ScTeBr (Pmmn) / r²SCAN+rVV10 / V/N 30 Å³/atom
CdPb4Te5 (I4) / r²SCAN+rVV10 / V/N 33 Å³/atom
SrO2 (Immm) / r²SCAN+rVV10 / V/N 15 Å³/atom [observed: SrO2 (I4/mmm): volume = 13.76 Å³/atom (diffraction)]
CuKSe (P63/mmc) / HSE06 / V/N 25 Å³/atom [observed: volume = 24.06 Å³/atom (diffraction)]
Sn4Pb3Rh3 (Im-3m) / r²SCAN / V/N 22 Å³/atom
CdHSeF (P6cc) / r²SCAN / V/N 19 Å³/atom
Bi2ZnPdO6 (P21/c) / r²SCAN / V/N 12 Å³/atom
Tl4GeS4 (Cc) / r²SCAN+rVV10 / V/N 27 Å³/atom [observed: volume = 27.51 Å³/atom (diffraction)]
Ti2Li2ON2 (R-3m) / r²SCAN / V/N 9 Å³/atom
AgLuSe2 (P-421m) / r²SCAN / V/N 23 Å³/atom
TlSe-type GaInSe2 / r²SCAN+rVV10 / V/N 25 Å³/atom
Mg2TiNiH6 (P4/mmm) / r²SCAN+rVV10 / V/N 8 Å³/atom
RaPoO3 (R3c) / r²SCAN / V/N 18 Å³/atom
YInO3 (yttrium indium oxide) (R-3) / HSE06 / V/N 14 Å³/atom [observed: YInO3 (P63cm): volume = 13.86 Å³/atom (diffraction)]
In2O5C (Cm) / HSE06 / V/N 12 Å³/atom
LiGaC4N4 (P-43m) / r²SCAN+D4 / V/N 20 Å³/atom